Computed values

When MgCdZnO3 (Imm2) (+1.5% uniaxial strain along [100]) is calculated with PBE (remark: doubtful), the ε<sub>s</sub> is 9.9.
When HfZr3O8 (P-42m) (+1% biaxial strain in the (001) plane) is calculated with PBEsol, the ε<sub>s</sub> is 78.1.
In the lab, unstrained LiCl (Fm-3m) shows a static permittivity of 11.86 (293 K). We ran PBEsol on wurtzite LiCl (+3% [0001]/[11-20] shear strain) and found that its ε<sub>s</sub> is 4.6.
We ran PBEsol on the indium aluminum oxide InAl<sub>3</sub>O<sub>6</sub> (R3) ((0001)-plane biaxial strain: +1%) and found that its ε<sub>s</sub> is 12.2.
Experiment gives unstrained Li3N (P6/mmm) a static permittivity of 6 (along c, infrared reflectivity). When the lithium nitride Li<sub>3</sub>N (P6/mmm) ((0001) in-plane biaxial strain of +1%, no out-of-plane cell relaxation) is calculated with PBEsol (remark: doubtful), the ε<sub>s</sub> is 11.3.
As measured, unstrained CaCl2 (deformed rutile, Pnnm) has a static permittivity of 10.5. When orthorhombic CaCl<sub>2</sub> (Pnnm) ((010) in-plane biaxial strain of +2.4%, no out-of-plane cell relaxation) is calculated with PBE, the ε<sub>s</sub> is 7.5.
When the indium aluminum phosphide InAl<sub>2</sub>P<sub>3</sub> (P3m1) (under 8 GPa pressure) is calculated with PBE, the ε<sub>s</sub> is 10.8.
When Li2TaNbO6 (Pmm2) is calculated with PBE, the ε<sub>s</sub> is 35.3.
Experiment gives unstrained SbI3 (R-3) a static permittivity of 9.1 (293 K, at 375 MHz). When trigonal SbI<sub>3</sub> ((0001)-plane biaxial strain: -0.5%) is calculated with PBE+D3(BJ), the ε<sub>s</sub> is 16.1.
In the lab, MgTe (β, wurtzite, P63mc) shows a static permittivity of 6.1. We ran PBE on NiAs-type MgTe and found that its ε<sub>s</sub> is 20.8.
When cubic SnRb<sub>2</sub>Br<sub>6</sub> (same cell size and shape as Rb<sub>2</sub>SnCl<sub>6</sub>) is calculated with PBE (remark: doubtful), the ε<sub>s</sub> is 7.1.
In the lab, CeO2 (Fm-3m) shows a static permittivity of 26 (bulk). We ran PBE on cubic CeO<sub>2</sub> and found that its ε<sub>s</sub> is 31.4.
We ran LDA on TaSbO<sub>5</sub> (Pm) and found that its ε<sub>s</sub> is 21.8.
When cristobalite-type BAsO<sub>4</sub> (I-4) ((110)-plane biaxial strain: +1.5%) is calculated with PBEsol, the ε<sub>s</sub> is 5.8.
We ran PBEsol on the strontium magnesium iron hydride SrMgFeH<sub>6</sub> (F-43m) and found that its ε<sub>s</sub> is 19.9.
When Sc2InAlN4 (Cmmm) is calculated with PBE (remark: doubtful), the ε<sub>s</sub> is 50.9.
We ran PBEsol on the calcium phosphide Ca<sub>3</sub>P<sub>2</sub> (P-3m1) and found that its ε<sub>s</sub> is 16.8.
Experiment gives unstrained SiC (4H, P63mc) a static permittivity of 10.3. When 4H-SiC (P6<sub>3</sub>mc) (uniaxially strained by -2.4% along [0001]) is calculated with PBEsol, the ε<sub>s</sub> is 10.5.
We ran PBE on cristobalite-like BPO<sub>4</sub> (uniaxially strained by -0.5% along [110]) and found that its ε<sub>s</sub> is 4.9.
When WSSe (P-3m1) (uniaxially strained by +1.5% along [11-20]) is calculated with PBE+D3(BJ), the ε<sub>s</sub> is 12.6.
We ran PBEsol on the thorium titanium oxide ThTi<sub>2</sub>O<sub>6</sub> (C2/c) (uniaxially strained by +1% along [010]) and found that its ε<sub>s</sub> is 35.0.
When the rubidium nickel sulfide Rb<sub>2</sub>Ni<sub>3</sub>S<sub>4</sub> (Fmmm) (uniaxially strained by -2.25% along [010]) is calculated with PBEsol (remark: doubtful), the ε<sub>s</sub> is 10.1.
When NbLiTeO<sub>6</sub> (R3) is calculated with PBE, the ε<sub>s</sub> is 29.9.
Measurements on Ti0.5Si0.5O2 (alloy) find a static permittivity of 23 (sol-gel film calcined at 600 C, 0.5 kHz to 13 MHz, approximate). We ran PBE on TiSiO<sub>4</sub> (F-43m) ((001)-plane biaxial strain: +1.5%) and found that its ε<sub>s</sub> is 5.0.
We ran PBEsol on defect chalcopyrite Ga<sub>2</sub>ZnTe<sub>4</sub> (remark: doubtful) and found that its ε<sub>s</sub> is 13.7.
We ran PBEsol on Y<sub>3</sub>Na<sub>3</sub>Se<sub>5</sub>S (Cm) (under 4 GPa pressure) and found that its ε<sub>s</sub> is 12.9.
When NaF (Fm-3m) is measured, the static permittivity is 5.1 (NaCl structure, single crystal, 298 K). We ran PBEsol on rock-salt NaF (Fm-3m) and found that its ε<sub>s</sub> is 5.1.
We ran PBE on the magnesium zinc oxide MgZnO<sub>2</sub> (Pmn2<sub>1</sub>) ((001)-plane biaxial strain: +0.8%) and found that its ε<sub>s</sub> is 7.9.
When SiO2 (quartz, P3121) at ambient pressure is measured, the static permittivity is 4.52. We ran PBE on low quartz (SiO<sub>2</sub>) (under 6 GPa pressure) and found that its ε<sub>s</sub> is 4.9.
When Hf<sub>2</sub>GeSiO<sub>8</sub> (Cmmm) is calculated with PBEsol, the ε<sub>s</sub> is 20.9.
When unstrained La2O3 (P-3m1) is measured, the static permittivity is 30 (approximate value). We ran PBEsol on the lanthanum oxide La<sub>2</sub>O<sub>3</sub> (P6/mmm) ((0001) in-plane biaxial strain of +2%, no out-of-plane cell relaxation) and found that its ε<sub>s</sub> is 26.1.
Measurements on Hf0.5Zr0.5O2 (alloy, mixed orthorhombic/tetragonal) find a static permittivity of 36 (298 K, 10 nm ALD film, oxygen-rich (10 s ozone dose), 1 kHz, zero bias, small-signal capacitance). When the hafnium zirconium oxide HfZrO<sub>4</sub> (Cmmm) is calculated with PBE, the ε<sub>s</sub> is 33.9.